Calculated properties

crystal; space group; theory; estimated energy of Ce³⁺'s lowest 4f-5d absorption [eV]
monocalcium aluminate; Pnma, #62; PBEsol ΔSCF, scaled to measurement; 3.38